Simulation summary

We ran BEEF-vdW on CsVCl6 (space group R-3) and found that its lowest optical phonon at the zone centre (negative if imaginary) is 43.27 cm⁻¹.
We ran DFT-LDA on trigonal TiCsO6Cl (space group #149) (ε_biax = +1.2% in the (0001) plane) and found that its theoretical band gap is 1.1 eV.
We ran DFT (PBEsol) on BaAu2In (space group R-3m) (remark: without LO-TO splitting) and found that its highest zone-center phonon is 147 cm-1.
When orthorhombic BiGaO4 (space group #65) (sheared by +6.75% between the [100] and [001] axes) is calculated with BEEF-vdW, the energy relative to the unstrained cell is 8.564 meV/atom and the shear stress is 3.316 GPa.
When triclinic PbMg2GePAs3 (space group #1) (constrained to the Mg2SnPbPAs3 lattice) is calculated with HSE06 hybrid DFT (remark: without LO-TO splitting), the highest zone-center phonon is 331 cm-1.
We ran r2SCAN meta-GGA on triclinic In2Cd3ZnP2N8 (space group #1) and found that its hole mass (harmonic mean over directions) is 1.076 m_e, its highest zone-centre vibration of the computed cell is 930.5 cm⁻¹ and its energy of mixing from Zn2InPN4 and Cd2InPN4 in the Pmn21 structure is 13.39 meV/atom.
We ran r2SCAN+SOC on fluorite-type LaH2 (space group Fm-3m) and found that its volume is 15 Å³/atom. In experiments on it, the volume is 15.00 Å³/atom (diffraction).
We ran LAK on monoclinic GaSc5N6 (space group #10) (remark: doubtful: it includes the strain energy of another functional's geometry) and found that its formation energy is -1.8 eV/atom.